Computed values

In the lab, CeB6 (Pm-3m) shows a volume of 10.14 Å³/atom (298 K, diffraction). PET-OMat-S (machine-learned potential) gives CeB6 [Pm-3m] an average volume per atom of 10.0 Å3/atom.